Simulation summary

Measurements on TiO (Fm-3m) find a volume of 9.11 Å³/atom (diffraction). According to DFT (LDA), hexagonal TiO [P6₃/mmc] has an average volume per atom of 9.1 Å3/atom.
At the PET-OMAD-S (machine-learned potential) level, trigonal NbW₂ [P3̄m1] shows an average volume per atom of 16.2 Å3/atom.
In experiments on Ni3CdN (Pm-3m), the volume is 11.40 Å³/atom (diffraction). At the DFT-PBEsol level, antiperovskite Ni₃CdN shows an average volume per atom of 10.9 Å3/atom.
Experiment gives NbN (Fm-3m) a volume of 10.52 Å³/atom (diffraction). According to SevenNet-l3i5 (machine-learned potential), hexagonal NbN [P6₃mc] has an average volume per atom of 13.4 Å3/atom.
Measurements on unstrained Mo (Im-3m) find a volume of 15.58 Å³/atom (diffraction). According to DFT-PBEsol, bcc Mo (ε_biax = -1.6% in the (001) plane) has an average volume per atom of 15.0 Å3/atom.
When SiO2 (P3221) at ambient pressure is measured, the volume is 12.55 Å³/atom (diffraction). According to DFT-PBEsol, α-quartz SiO2 [P3121] (at 2 GPa) has an average volume per atom of 12.2 Å3/atom.
According to DFT-PBE, B4SbP3 [P-43m] has an average volume per atom of 13.2 Å3/atom.
Measurements on TaAl3 (I4/mmm) find a volume of 15.75 Å³/atom (293 K, diffraction). According to DFT-PBEsol, D022 TaAl₃ has an average volume per atom of 15.6 Å3/atom.